Simulation summary

trigonal selenium, uniaxial [1-100] strain of -3% | PBE+D3(BJ) | lattice constant a: 3.979 Å | lattice constant c: 5.165 Å | density: 5.449 g/cm³ | mean distance to the nearest neighbour: 2.447 Å | shortest distance from Se to its first shell of neighbours: 2.447 Å | longest distance from Se to its first shell of neighbours: 2.456 Å; vs experiment: unstrained Se (metallic, P3121): density = 4.79 g/cm³ (298 K); unstrained Se (γ, P3121): a = 4.36, c = 4.96 Å
orthorhombic Sn5C3 (space group Pmm2) | PBEsol | formation energy: 0.78 eV/atom
BaZnF4 (space group Cmc21) | PBE+U | calculated band gap: 5.09 eV
monoclinic TiHfB2 (space group P21/m) | SCAN | density of states within about 0.2 eV of the Fermi level: 0.469 states/eV per atom
KLaTiO4 (space group P4/nmm), +1% biaxial strain in the (001) plane | PBEsol | lattice constant a: 3.857 Å | lattice constant c: 13.27 Å | density: 4.878 g/cm³ | mean distance to the nearest neighbour: 2.113 Å | shortest distance from K to its first shell of neighbours: 2.738 Å | longest distance from K to its first shell of neighbours: 2.748 Å; vs experiment: unstrained KLaTiO4 (P4/nmm): a = 3.842, c = 13.47 Å (298 K, X-ray powder diffraction)
MnP-type nickel germanide | PBE | lattice constant a: 5.398 Å | lattice constant b: 3.484 Å | lattice constant c: 5.845 Å | density: 7.935 g/cm³ | mean distance to the nearest neighbour: 2.355 Å | shortest distance from Ge to its first shell of neighbours: 2.355 Å; vs experiment: a = 5.381, b = 3.428, c = 5.811 Å (diffraction, on the paper's own axes)
tetragonal ZnK3H5 (space group I4/mcm), ε_biax = -1.5% in the (001) plane | PET-MAD-S 1.6 (machine-learned potential) | volume: 16.7 Å³/atom; vs experiment: unstrained ZnK3H5 (I4/mcm): volume = 17.83 Å³/atom (diffraction)
tetragonal TiSnBa2O6 (space group P4/mmm), +4.5% shear, axes [100] and [001] | PBE | calculated band gap: 2.04 eV
MgZn2-type Fe2Sc, ε_biax = -3% in the (10-10) plane | PBE | net magnetic moment: 0.77 μB/atom; vs experiment: Fe2Sc (P63/mmc): net moment = 0.773 μB/atom (at 4 K, from magnetisation isotherms, on a powder)
monoclinic Si5C7 (space group Cm), ε_biax = -1% in the (010) plane | PBEsol | volume: 10.2 Å³/atom
monoclinic Al5PtCo (space group Cm) | EAM (force field) | volume: 15.1 Å³/atom
BiSbI6, freestanding sheet, uniaxially strained by +2% along a shortest lattice vector | HSE06 | ionization energy: 6.88 eV
KMgBiH6 (space group P3m1) | r2SCAN+D3(BJ) | volume: 15.3 Å³/atom
monoclinic Ga4Cu4Gd3 (space group Cm) | PBE+U | lattice constant a: 7.465 Å | lattice constant b: 10.62 Å | lattice constant c: 6.509 Å | β of the conventional cell: 125.0 °
trigonal WSSe (space group P3m1), ε_biax = +0.8% in the (0001) plane | rev-vdW-DF2 | calculated band gap: 0.62 eV; vs experiment: WSSe (P3m1): optical gap = 1.89 eV (film, 1 layer, 4 K, reflectance contrast and photoluminescence)
fcc copper | LDA | elastic constant C44: 98.20 GPa | Poisson's ratio (Hill average): 0.347 | longitudinal speed of sound in a polycrystal: 5.291 km/s | transverse speed of sound in a polycrystal: 2.559 km/s | elastic Debye temperature: 385.6 K; vs experiment: C44 = 75.4 GPa (at room temperature, by averaging published measurements, on single crystals), Poisson's ratio = 0.34 (polycrystal, 295 K), longitudinal speed of sound = 4660 m/s (ultrasonic), transverse speed of sound = 2325 m/s (fcc), Debye temperature = 344 K (fcc, 0 K, from elastic constants)
PbLaFeTiO6 (space group F-43m) | r2SCAN | largest spin moment on one atom: 4.099 μB
Si5Ge3 (space group P-43m) | GFN1-xTB (tight binding) (remark: without LO-TO splitting) | highest zone-center phonon frequency: 412 cm-1
HfO2 (space group Pca21), -2% uniaxial strain along [100] | PBEsol | calculated band gap: 4.30 eV; vs experiment: unstrained HfO2 (phase not stated): band gap = 5.8 eV
tetragonal InGa3N4 (space group I4/mmm) | MACE-MPA-0 (machine-learned potential) (remark: without LO-TO splitting) | highest zone-center phonon frequency: 568 cm-1
FeVO3 (space group R3c), +3% biaxial strain in the (0001) plane | SevenNet-l3i5 (machine-learned potential) | volume: 10.7 Å³/atom
BaPbTi2O6 (space group Amm2) | PBEsol | calculated band gap: 2.24 eV
WS2 (tungsten disulfide), freestanding sheet, ε_biax = +0.8% in plane | GFN1-xTB (tight binding) | lowest optical phonon at the zone centre (negative if imaginary): 305.4 cm⁻¹
orthorhombic Al4CuPt (space group Cmmm) | r2SCAN | lattice constant a: 5.711 Å | lattice constant b: 8.383 Å | lattice constant c: 4.192 Å | density: 6.066 g/cm³ | mean distance to the nearest neighbour: 2.524 Å | shortest distance from Pt to its first shell of neighbours: 2.536 Å